Q: What does optPBE-vdW give for ordered BaGe1.5Si0.5 (P-6m2)?
A: The N(E) within ~0.2 eV of EF is 0.503 states/eV per atom.

Task: estimate the HISS result for delta-Al3Ni2 (P-3m1) (-2% uniaxial strain along [11-20]).
Answer: N(E) within ~0.2 eV of EF 0.192 states/eV per atom, strain energy Es 3.821 meV atom⁻¹ and uniaxial stress (tension positive) -4.705 GPa

Task: estimate the r²SCAN+SOC result for AlGa4Sr (P6/mmm) (remark: doubtful).
Answer: N(E) within ~0.2 eV of EF 0.322 states/eV per atom

Task: estimate the rVV10 result for A15 GeV3 (-1% uniaxial strain along [001]).
Answer: N(E) within ~0.2 eV of EF 1.556 states/eV per atom, strain energy Es 0.643 meV atom⁻¹ and uniaxial stress (tension positive) -1.656 GPa

Task: estimate the DFT (r2SCAN) result for AsGaInSb (P4mm) (+1.5% biaxial strain in the (001) plane).
Answer: N(E) within ~0.2 eV of EF 0.349 states/eV per atom, average band velocity magnitude at EF 8.311 10⁵ m/s, Drude ħω_p (rms average over x, y and z) 5.292 eV, intraband plasma frequency ωp (E ∥ ab) 6.322 eV, unscreened plasma frequency along c 2.024 eV and orientationally averaged ρλ figure of merit 16.74 10⁻¹⁶ Ω m²

Task: estimate the DFT-LDA result for CSi3 (C2/m) (+0.75% biaxial strain in the (001) plane).
Answer: N(E) within ~0.2 eV of EF 0.252 states/eV per atom, strain energy Es 0.614 meV atom⁻¹ and average in-plane stress (σxx + σyy)/2 (tensile > 0) 0.911 GPa

Task: estimate the PBEsol+SOC result for CoPt3 (C2/m) (+2.4% biaxial strain in the (001) plane).
Answer: N(E) within ~0.2 eV of EF 1.279 states/eV per atom, largest atomic spin magnetic moment 2.010 Bohr magnetons and magnitude of the largest atomic orbital magnetic moment 0.073 Bohr magnetons
Experimentally, unstrained CoPt3 (Pm-3m) has an ordered moment of 1.64 μB (for Co, polarized neutron diffraction).

Task: estimate the TM result for inverse Heusler Mn2RuSn (F-43m).
Answer: N(E) within ~0.2 eV of EF 0.951 states/eV per atom, average band velocity magnitude at EF 2.162 10⁵ m/s, spin polarisation in the vicinity of the Fermi level -48.73 % and largest atomic spin magnetic moment 3.453 Bohr magnetons

Task: estimate the vdW-DF-cx result for CrMoV2 (F-43m).
Answer: N(E) within ~0.2 eV of EF 0.909 states/eV per atom and average band velocity magnitude at EF 4.829 10⁵ m/s

Q: What does AM05 give for BaCu2P2 (P4/nmm)?
A: The N(E) within ~0.2 eV of EF is 0.382 states/eV per atom.

Q: What does rSCAN give for CMo4N4Ta (P3m1)?
A: The N(E) within ~0.2 eV of EF is 0.385 states/eV per atom.

Task: estimate the DFT-LDA result for Sc4SbTe4 (C2/m) (-2% uniaxial strain along [001]).
Answer: N(E) within ~0.2 eV of EF 0.314 states/eV per atom, strain energy Es 2.230 meV atom⁻¹ and uniaxial stress (tension positive) -1.407 GPa